compound & space group & system & experiment & method & result \\
\hline
zinc-blende GaAs & F-43m & - & - & hybrid DFT (HSE06) & complexity factor of the holes in HSE06 1.9; hole mass in HSE06, in the lightest direction 0.38 mₑ; hole mass in HSE06, in the heaviest direction 0.38 mₑ; least vertical distance from the holes' band to the next, near its edge, in HSE06 0.00 eV; assured complexity factor of the holes in HSE06 1.9; assured density-of-states mass of the holes in HSE06 0.60 mₑ \\
MoTaB3 & Cmcm, orthorhombic & - & - & DFT (r2SCAN) & shear modulus 219 GPa; Young's modulus 534 GPa \\
strontium gallate & Pnma, orthorhombic & - & - & DFT (r2SCAN) & density 6.28 g/cm³; energy above competing phases 101 meV/atom; cohesive energy 5.05 eV/atom \\
HfScN & P3m1, trigonal & - & - & DFT (r2SCAN) & density 8.36 g/cm³; cohesive energy 6.42 eV/atom; states at Fermi level 0.464 per eV per atom \\
Zn3K2SiAs4 & C222, orthorhombic & - & - & r2SCAN+rVV10 & volume 23 Å³ per atom \\
Ga3Ta5 & I4/mcm, tetragonal & (1 0 2) facet & - & DFT (r2SCAN) & work function 4.4 eV \\
Nb2SeF14 & P2_1/c, monoclinic & (1 2 0) facet & - & r2SCAN+rVV10 & surface energy 0.1 J/m² \\
Sn3Y10Te3 & P-62m, hexagonal & - & - & DFT (r2SCAN) & bulk modulus 64 GPa \\
Sr3Ga3Ge2TaO14 & P321 & neutral O vacancy & - & DFT (r2SCAN) & change of the net moment by a vacancy 0.00 μB \\
Al16Pd7Nb6 & Fm-3m, cubic & (1 0 0) facet & - & r2SCAN+rVV10 & surface energy 1.8 J/m² \\
Ba2InRuO6 & P-3m1 & - & - & DFT (r2SCAN) & density 6.77 g/cm³; energy above competing phases 29 meV/atom; cohesive energy 5.17 eV/atom \\
W2Si & I4/mcm, tetragonal & (2 1 1) facet & - & DFT (r2SCAN) & surface energy 2.6 J/m² \\
CoVP & Pnma, orthorhombic & - & - & r2SCAN+rVV10 & net moment 0.0 μB per atom \\
As2Te2S & R-3m & - & - & derived from HSE06, and from the study of doping limits (r2SCAN+rVV10, against HSE06's band edges) & span between the two doping limits 0.41 eV \\
Zn2Ir2B & Cmcm, orthorhombic & - & - & DFT (r2SCAN) & bulk modulus 217 GPa \\
Ag3SbSe2S2 & C2, monoclinic & nickel interstitial defect & - & the study of a defect (r2SCAN+rVV10, against HSE06's band edges) & defect's formation energy in mid-gap, under the growth that favours it 1.67 eV; interstitial's formation energy in mid-gap, from its element 0.51 eV \\
Sc4Bi3Te & Cmmm & - & - & r2SCAN+rVV10 & shear modulus 40 GPa; Young's modulus 99 GPa \\
IrNi8 & I4/mmm, tetragonal & - & - & DFT (r2SCAN) & shear modulus 111 GPa; Young's modulus 287 GPa \\
CsCr3O8 & Pnma & - & - & r2SCAN+U & energy of formation -2.0 eV per atom \\
Ga2SrTe2Se2 & Cccm, orthorhombic & - & - & hybrid DFT (HSE06) & calculated band gap 1.7 eV \\
ScAsTe & Pnma, orthorhombic & - & - & r2SCAN+D4 & shear modulus 50 GPa; Young's modulus 123 GPa \\
actinium sulfide & Pnma, orthorhombic & (2 0 1) facet & - & DFT (r2SCAN) & surface energy 0.7 J/m² \\
Ga2Te3 & Imm2 & - & - & derived from HSE06, and from the study of doping limits (r2SCAN, against HSE06's band edges) & span between the two doping limits 1.21 eV \\
tetradymite (Bi2Te2S) & R-3m, rhombohedral & - & band gap 0.22 eV (polycrystal, from the Seebeck coefficient against temperature) & hybrid DFT (HSE06) & calculated band gap 0.7 eV \\